{"formula": "niccolite (nickel monoarsenide)", "case": "+2.25% biaxial strain in the (0001) plane, other dimensions held", "xc": "CHGNet 0.3.0 (machine-learned potential)", "E_strain [meV per atom]": 11.10, "avg. in-plane stress (+ = tension) [GPa]": 4.491}
{"formula": "famatinite-type Cu3AsSe4", "case": "+0.5% biaxial strain in the (110) plane", "xc": "DFT-r2SCAN", "lattice parameter a [Å]": 5.568, "cell length c [Å]": 11.11, "ρ_calc [g/cm³]": 5.605, "average nearest-neighbor distance ⟨dNN⟩ [Å]": 2.397, "shortest bond length from Se to its first coordination sphere [Å]": 2.384, "longest Se bond length in the first coordination shell [Å]": 2.462, "experiment": "unstrained Cu3AsSe4 (I-42m): a = 5.57, c = 10.957 Å (298 K), density = 5.61 g/cm³"}
{"formula": "MgRu2CoC", "sg": "P4/mmm", "xc": "SevenNet-l3i5 (machine-learned potential)", "remark": "without LO-TO splitting", "ω_max(Γ) [1/cm]": 480}
{"formula": "MgCd3Zn2Se6", "sg": "Cm, no. 8", "xc": "DFT-r2SCAN", "shortest bond length from Mg to its first coordination sphere [Å]": 2.550, "longest Mg bond length in the first coordination shell [Å]": 2.625}
{"formula": "MnZn3Te2Se2", "sg": "Cmm2, no. 35", "case": "on the lattice of MnNi3Te2Se2", "xc": "SevenNet-l3i5 (machine-learned potential)", "bulk modulus K [GPa]": 42}
{"formula": "Cd4Cu2S5O", "sg": "C2/m, no. 12", "case": "at 2.5 GPa", "xc": "DFT-PBEsol", "longest S bond length in the first coordination shell [Å]": 2.269, "relative volume change [%]": -3.098}
{"formula": "Sc2Bi2Sb2Te9", "sg": "Cm", "xc": "r2SCAN+rVV10", "calculated direct gap Eg,dir [eV]": 0.875}
{"formula": "CuGa2PS2", "sg": "I-4m2, no. 119", "case": "+1.5% uniaxial strain along [001]", "xc": "TM", "effective mass of electrons [mₑ]": 0.16}
{"formula": "Nb3W7", "sg": "C2/m, no. 12", "xc": "PET-MAD-S 1.6 (machine-learned potential)", "ΔHf [eV per atom]": -0.03}
{"formula": "YIrFeB2", "sg": "I-4m2", "xc": "HISS", "density of states N(E) averaged over approximately EF ± 0.2 eV [states/eV per atom]": 0.127}
{"formula": "Pb2CdNSb", "sg": "P4/mmm, no. 123", "xc": "DFT-HSE06", "calculated bandgap energy [eV]": 0.00}
{"formula": "TaMo5W3", "sg": "Imm2", "xc": "EAM (force field)", "mean atomic volume [Å3/atom]": 16.0}
{"formula": "HfZrVSe6", "sg": "R3, no. 146", "xc": "rev-vdW-DF2", "reflectance at 589 nm [%]": 34.82, "RI at 589 nm": 2.725, "extinction coefficient at 589 nm": 1.687, "RI at 193 nm": 1.865, "extinction coefficient at 193 nm": 1.595}
{"formula": "magnesium antimonate", "sg": "C2/m, no. 12", "xc": "DFT-PBEsol", "effective mass of electrons [mₑ]": 0.27}
{"formula": "Sc3Co2Ga", "sg": "P4/mmm, no. 123", "case": "spins ferromagnetic", "xc": "BEEF-vdW", "density of states N(E) averaged over approximately EF ± 0.4 eV [states/eV per atom]": 0.528, "DOS spin polarization near EF [%]": 18.97, "maximum spin magnetic moment on a single atom [Bohr magnetons]": 0.800}
{"formula": "ordered Cs2Cd0.5Zn0.5Sn", "sg": "C2/m, no. 12", "case": "on the lattice of Rb4CdZnSn2", "xc": "DFT-PBEsol", "G_VRH [GPa]": 5.62, "Hill Young's modulus EH [GPa]": 15.32, "Hill-averaged Poisson ratio": 0.363, "polycrystalline P-wave velocity [km/s]": 2.275, "shear sound speed (polycrystalline) [km/s]": 1.056, "ΘD (elastic) [K]": 104.4}
{"formula": "In2ZnSiO4", "sg": "C2/m", "xc": "DFT-r2SCAN", "ρ_calc [g/cm³]": 6.643, "average nearest-neighbor distance ⟨dNN⟩ [Å]": 1.943, "lattice parameter a [Å]": 12.95, "lattice constant b [Å]": 2.876, "cell length c [Å]": 5.229, "cell angle beta (conventional cell) [°]": 96.40}
{"formula": "Cu2CdSiSeS3", "sg": "P1, no. 1", "xc": "DFT (LDA)", "remark": "doubtful: it includes the strain energy of another functional's geometry", "ΔHf [eV per atom]": -0.50}
{"formula": "Ca2Rh", "sg": "I4/mcm, no. 140", "xc": "OFR2", "remark": "doubtful: it includes the strain energy of another functional's geometry", "energy difference ΔE with respect to the Fm-3m phase [meV per atom]": -108.2}
{"formula": "rhombohedral tetraaluminium tricarbide", "case": "+1.12% shear strain between [0001] and [11-20]", "xc": "DFT-r2SCAN", "directionally averaged hole effective mass (harmonic mean) [mₑ]": 0.749, "E_strain [meV per atom]": 0.516, "stress in shear [GPa]": 1.298}
{"formula": "KBe4As2P", "sg": "C2/m, no. 12", "xc": "SevenNet-0 (machine-learned potential)", "G_VRH [GPa]": 16.23, "Hill Young's modulus EH [GPa]": 43.37, "Hill-averaged Poisson ratio": 0.336, "polycrystalline P-wave velocity [km/s]": 4.570, "shear sound speed (polycrystalline) [km/s]": 2.270, "ΘD (elastic) [K]": 295.7}
{"formula": "CoPd5", "sg": "Cmmm, no. 65", "xc": "MEAM (force field)", "mean atomic volume [Å3/atom]": 14.0}
{"formula": "AgYPo2", "sg": "P4/mmm, no. 123", "xc": "DFT-PBEsol", "mean atomic volume [Å3/atom]": 29.6}
{"formula": "NiZrO3", "sg": "R-3, no. 148", "xc": "DFT-PBEsol", "mean atomic volume [Å3/atom]": 11.1}
{"formula": "La4Sn3", "sg": "R-3, no. 148", "xc": "DFT-r2SCAN", "mean atomic volume [Å3/atom]": 34.2}
{"formula": "C4H6N4O3S2", "sg": "P-1", "case": "-1.5% biaxial strain in the (100) plane", "xc": "r2SCAN+D4", "E_strain [meV per atom]": 0.363, "avg. in-plane stress (+ = tension) [GPa]": -0.390}
{"formula": "layered hexagonal MgMoN2", "case": "+3% biaxial strain in the (0001) plane", "xc": "DFT-PBEsol", "lattice parameter a [Å]": 2.986, "cell length c [Å]": 10.40, "ρ_calc [g/cm³]": 6.130, "average nearest-neighbor distance ⟨dNN⟩ [Å]": 2.150, "shortest bond length from Mo to its first coordination sphere [Å]": 2.140, "longest Mo bond length in the first coordination shell [Å]": 2.140, "experiment": "unstrained MgMoN2 (P63/mmc): a = 2.911, c = 10.55 Å (powder XRD)"}
{"formula": "cadmium aluminum oxide", "sg": "P2_1/m, no. 11", "case": "+2% biaxial strain in the (001) plane", "xc": "DD-r2SCANH", "calculated direct gap Eg,dir [eV]": 5.531}
{"formula": "C6H11NSe5", "sg": "P1, no. 1", "case": "at 8 GPa", "xc": "HSE06+D3", "calculated direct gap Eg,dir [eV]": 2.055}
{"formula": "NaMnO2", "sg": "P2/c", "case": "+1.5% uniaxial strain along [001], other dimensions held", "xc": "DFT-r2SCAN", "net magnetic moment μ [μ_B/atom]": 0.00}
{"formula": "InGa4AlN6", "sg": "P3, no. 143", "case": "-1.5% uniaxial strain along [0001], other dimensions held", "xc": "PET-OMAD-S (machine-learned potential)", "E_strain [meV per atom]": 2.800, "σ_uniaxial (tensile > 0) [GPa]": -5.113}
{"formula": "Mg2Mn2S3Te", "sg": "R3m", "case": "on the lattice of Mg2Hg2S3Te", "xc": "DFT-HSE06", "net magnetic moment μ [μ_B/atom]": 1.25}